First-principles data

| formula | case | functional | work function [eV] | experimental value |
|---|---|---|---|---|
| 1T-tantalum(IV) sulfide | sheet, 4-layer slab | rev-vdW-DF2 | 5.30 | TaS2 (P-3m1): work function 5.2 eV |